Within r²SCAN, Rb2Na3(N3)5 (C2/m) is found to have a theoretical least direct gap of 4.47 eV. Within r²SCAN, monoclinic NaBa₂PuO₆ (P2₁/c) is found to have a mean electron mass of 27.48 electron masses. rhombohedral KAsTe₂ (R3̄m) was studied in r2SCAN+rVV10, where its energy of formation equals -0.5 eV per atom. tetragonal CsReF₄ (I4/mcm) was studied in r2SCAN+rVV10, where its energy of formation equals -2.3 eV per atom. Within r²SCAN, monoclinic CsAuTeO₅ (C2/m) is found to have a volume of 24 Å³ per atom. orthorhombic Ca₂PdN₂ (Immm) was studied in HSEsol, where its volume equals 15 Å³ per atom. Within r²SCAN, rhombohedral perovskite LaAlO₃ is found to have a theoretical least direct gap of 4.44 eV. As measured, it has a band gap of 5.6 eV (perovskite). Within r²SCAN, orthorhombic GdNBr₃ (F222) is found to have a largest atomic moment of 6.97 μB, a magnetisation of 0.00 T and a lead of parallel spins over the best other order of -2 meV per magnetic atom. cubic La₂MgMnO₆ (Fm3̄m) was studied in r2SCAN+U, where its energy of formation equals -3.2 eV per atom. Within r²SCAN, hexagonal WO3 (P6/mmm) is found to have a volume of 15 Å³ per atom. As measured, it has a volume of 14.99 Å³/atom (diffraction). Within r²SCAN, UCoGe (Pnma) (remark: the magnetic order is undecided) is found to have a largest atomic moment of 2.02 μB, a magnetisation of 0.25 T and a size of the spin polarisation at Fermi level of 44 %. Experimentally, it has a saturation moment per atom of 0.017 μB (ordered moment, per U). Within r²SCAN, cubic RhP₂ (Pa3̄) (no spin) is found to have a volume of 15 Å³ per atom. Eu3SBr4 (Amm2) was studied in r2SCAN+rVV10, where its energy of formation equals -2.3 eV per atom. Within r²SCAN, cubic Fe₁₁Co₃Ir₂ (Pm3̄m) is found to have a largest atomic moment of 3.02 μB, a magnetisation of 2.29 T, a size of the spin polarisation at Fermi level of 42 % and a lead of parallel spins over the best other order of 245 meV per magnetic atom. cubic Ta₃Nb₄V (Im3̄m) was studied in r²SCAN, where its density equals 11.32 g/cm³, its energy above competing phases equals 51 meV/atom, its cohesive energy equals 6.76 eV/atom and its states at Fermi level equals 1.02 per eV per atom. monoclinic MnO(OH) (Cm) was studied in r2SCAN+rVV10, where its net moment equals 0.0 μB per atom.